Simulation summary

RbNaTlF3 (P21/m) | DFT-r2SCAN | volume 20.1 Å³/atom
KAgB2Cl8 (R-3) | DFT-r2SCAN | volume 23.3 Å³/atom
La3Zn3Si2 (Cmcm) | DFT-r2SCAN | volume 24.1 Å³/atom
TbMn2O5 (Pbam) | r²SCAN+U | volume 11.0 Å³/atom
Sr2PdAu7 (P-4m2) | DFT-r2SCAN | volume 22.0 Å³/atom
C10H10CdCl4N2 (C2/c) | r²SCAN+rVV10 | volume 11.5 Å³/atom; vs experiment: volume 11.73 Å³/atom (173 K, diffraction)
Zr10Ge6C (P-31m) | DFT-r2SCAN | volume 18.7 Å³/atom
V3OF11 (P21) | r²SCAN+U+rVV10 | volume 12.2 Å³/atom
Na4CeTb3S8 (R-3m) | DFT-r2SCAN | volume 23.4 Å³/atom
Zn2In2Se5 (R3m) | r²SCAN+rVV10 | volume 25.1 Å³/atom
La3Ga2Ge3 (Cmcm) | DFT-r2SCAN | volume 24.1 Å³/atom
SrThCu2Ge2 (P-3m1) | DFT-r2SCAN | volume 22.0 Å³/atom
YbCoGa5 (P4/mmm) | DFT-r2SCAN | volume 16.5 Å³/atom; vs experiment: volume 16.87 Å³/atom (298 K, diffraction)
K3Tm(PO4)2 (P21/m) | DFT-r2SCAN | volume 13.6 Å³/atom
TiMnB3 (Cmcm) | DFT-r2SCAN | volume 8.5 Å³/atom
Hf3Ti3CoTe2 (P-62m) | DFT-r2SCAN | volume 18.7 Å³/atom
SrCa (Pmmn) | DFT-r2SCAN | volume 49.5 Å³/atom
La5B2O2N4 (C2/m) | DFT-r2SCAN | volume 15.2 Å³/atom
Y4GeCBi (Cmcm) | DFT-r2SCAN | volume 25.2 Å³/atom
ScInSn2Cl8 (P-1) | r²SCAN+rVV10 | volume 26.9 Å³/atom
Ti2MnRu (P4/mmm) | DFT-r2SCAN | volume 14.0 Å³/atom
Rb2LiYSb2 (Ibam) | r²SCAN+rVV10 | volume 36.6 Å³/atom
CuIrTaO6 (P42nm) | DFT-r2SCAN | volume 10.9 Å³/atom
Rb2PbPuBr8 (P2/m) | r²SCAN+rVV10 | volume 39.1 Å³/atom
TaV2Pd8 (C2/m) | DFT-r2SCAN | volume 14.9 Å³/atom
Sc8NiGa2 (C2/m) | DFT-r2SCAN | volume 21.0 Å³/atom
V3Mn (Pm-3n) | DFT-r2SCAN | volume 13.1 Å³/atom
Mo2Rh3Pt3 (Pm) | DFT-r2SCAN | volume 14.6 Å³/atom
Ca2MgPt3Ga4 (P-4m2) | DFT-r2SCAN | volume 19.2 Å³/atom
CsBaVO4 (Pnma) | DFT-r2SCAN | volume 18.4 Å³/atom
Co5Ir (C2/m) | DFT-r2SCAN | volume 11.6 Å³/atom
BaAg4Sb3 (P4/mmm) | r²SCAN+rVV10 | volume 25.5 Å³/atom